DFT results

Calculations on NaLi2AlP2 (I-42d) with r2SCANh yield a volume of 18 Å³/atom.
Calculations on V2Co3IrGa2 (P-4m2) with PBE yield a formation energy of -0.3 eV/atom.
With HSE06, we obtain for CaAl2F8 (C222) a formation energy of -3.8 eV/atom.
Calculations on UMnB4 (Cmmm) with r2SCAN yield a density of 9.61 g/cm³, an energy above competing phases of 10 meV/atom, a cohesive energy of 6.13 eV/atom and a states at Fermi level of 0.43 per eV per atom.
With r2SCAN, we obtain for Ac2HAsO2 (Imm2) a volume of 20 Å³/atom.
Calculations on InIr2PS3 (Ima2) with r2SCAN yield a bulk modulus of 120 GPa.
With r2SCAN+rVV10, we obtain for Na5Mn2BiP2 (Cmcm) a formation energy of -0.6 eV/atom.
Experimentally, KBF4 (Pnma) has a density of 2.505 g/cm³ (293 K). With HSE06, we obtain for KBF4 (F-43m) a calculated least direct gap of 9.16 eV, a density of 2.14 g/cm³ and an energy above competing phases of 48 meV/atom.
With PBEsol+DMFT at 600 K, paramagnetic, we obtain for ZnFeO3 (R3) (double counting: following, kelvin: 600) a paramagnet's largest lasting local moment along one axis by DMFT of 4.6 μB and a largest instantaneous local moment along one axis by DMFT of 4.64 μB.
With r2SCAN+U, we obtain for Co2GeO4 (Fd-3m) a volume of 10 Å³/atom.
Experimentally, SrSiO3 (C2/c) has a formation enthalpy of -371.2 kcal/mol, or -3.219 eV/atom (single crystal, 298 K). Calculations on SrSiO3 (P212121) with r2SCAN yield a formation energy of -3.2 eV/atom.
As measured, TaS2 (P63/mmc) has a volume of 19.18 Å³/atom (diffraction). With r2SCAN+rVV10, we obtain for 2H-TaS2 (no spin) a volume of 19 Å³/atom.
In experiments on LiCoF4 (P21/c), the ordered moment is 3.62 μB (for Co, 2 K, neutron powder diffraction). Calculations on LiCoF4 (P21/c) with r2SCAN+U yield a largest atomic moment of 3.09 μB, a magnetisation of 0.00 T and a lead of parallel spins over the best other order of -55 meV per magnetic atom.
Calculations on Ba2Cu3O4Br2 (I4/mmm) with rev-vdW-DF2 (remark: the magnetic order is undecided) yield a largest atomic moment of 0.41 μB, a magnetisation of 0.04 T, a size of the spin polarisation at Fermi level of 48 % and a lead of parallel spins over the best other order of 0.0 meV per magnetic atom.
Experiment gives AgSbO3 (phase not stated) a band gap of 2.3 eV. With HSE06, we obtain for AgSbO3 (P-31c) a calculated band gap of 1.8 eV.
Calculations on NbOBrF2 (Pc) with HSE06 yield a calculated band gap of 2.3 eV.
Calculations on KAg3Te2 (P321) with r2SCAN+rVV10 yield a density of 5.72 g/cm³, an energy above competing phases of 79 meV/atom and a cohesive energy of 2.93 eV/atom.
With r2SCAN, we obtain for YNi4B4 (P42/nmc) a formation energy of -0.5 eV/atom.
Calculations on CsTbS2 (R-3m) with r2SCAN yield a formation energy of -2.1 eV/atom.
Calculations on K2TiSe3 (Cmc21) with r2SCAN yield a calculated band gap of 1.1 eV.
Calculations on CdIr2O6 (P-31m) with r2SCAN yield a density of 8.90 g/cm³, an energy above competing phases of 64 meV/atom and a cohesive energy of 4.49 eV/atom.
Experiment gives YTaO4 (C2/c) a band gap of 5.0 eV (transmittance). Calculations on M'-YTaO4 (P2/c) with HSE06 yield a calculated least direct gap of 6.12 eV.
With r2SCAN, we obtain for Cr3GeN (P4/mbm) (no spin) a shear modulus of 79 GPa and a Young's modulus of 214 GPa.
With r2SCAN, we obtain for YAlF6 (Fm-3m) a density of 3.04 g/cm³ and a cohesive energy of 5.76 eV/atom.
With r2SCAN+U, we obtain for monoclinic FeNbO4 (P2/c) (element: Li) a mean voltage of filling it with Li of 2.06 V and a capacity on filling it with Li of 122 mAh/g.
Calculations on NaMn4AsSe3 (Pmm2) with r2SCAN yield a largest atomic moment of 4.03 μB, a magnetisation of 0.00 T and a lead of parallel spins over the best other order of -429 meV per magnetic atom.
With r2SCAN, we obtain for NbAsO4 (Pna21) a calculated least direct gap of 3.31 eV.
With r2SCAN+rVV10, we obtain for U2O3Cl4 (P2/m) a volume of 24 Å³/atom.
Calculations on SrAgBi (P63/mmc) with r2SCAN yield a formation energy of -0.7 eV/atom.
Calculations on CaNi2Zn3 (P6/mmm) with PBE yield a volume of 16 Å³/atom.
Calculations on Rb2LiTlF6 (Fm-3m) with PBE0 yield a net magnetic moment of 0.0 μB/atom.
Calculations on BaAc2Cu2O6 (I4/mmm) with r2SCAN yield a volume of 15 Å³/atom.